DFT results

## PdAgCuS₄ [Imma], at 1.5 GPa
DFT (PBEsol) results
remark: doubtful: the average over energy may be far from the value at the Fermi level itself, and can even change the other way
DOS near EF (about ±0.4 eV): 0.508 states/eV per atom

## MgIn2SnO6 [P-3m1]
HSE06+D3 results
theoretical bandgap energy: 1.53 eV

## Ag₂HfSO₆ [Fm3̄m], at 7.5 GPa
PET-OMat-S (machine-learned potential) results
average volume per atom: 10.4 Å3/atom

## SrSc₂FeO₆ [R3̄]
HSE06 hybrid DFT results
largest local spin magnetic moment μ_spin: 2.048 μ_B

## KCu₄Bi₃ [P4/mmm]
HSE06 hybrid DFT results
theoretical bandgap energy: 0.00 eV

## Sr₈RuPtO₁₂ [R3̄]
HSE06 hybrid DFT results
theoretical bandgap energy: 2.01 eV

## K₂Ga₂As₃ [P2₁/c], +2.25% uniaxial strain along [100]
DFT-LDA results
directional harmonic mean hole mass ⟨1/mh*⟩⁻¹: 0.326 m₀

## NbMoPt₆ [P4/mmm], -0.5% biaxial strain in the (001) plane
PET-OMat-S (machine-learned potential) results
average volume per atom: 15.8 Å3/atom

## NbW₂S₃Se₃ [P3m1]
DFT-LDA results
remark: doubtful: it includes the strain energy of another functional's geometry
formation energy per atom: -0.88 eV atom⁻¹

## Sc₄CSeS₂ [P1̄]
BLYP results
remark: doubtful: it includes the strain energy of another functional's geometry
energy per atom referenced to the Cmmm atomic arrangement: 29.65 meV atom⁻¹

## Ag₂CuPO₄ [P1], +0.8% uniaxial strain along [001]
LAK results
directional harmonic mean hole mass ⟨1/mh*⟩⁻¹: 2.857 m₀

## C₆H₃F₃ [C2/c], at 4.5 GPa
HSE06+D3(BJ) results
average volume per atom: 8.9 Å3/atom
expt.: C6H3F3 (C2/c) at ambient pressure: volume = 11.65 Å³/atom (233 K, diffraction)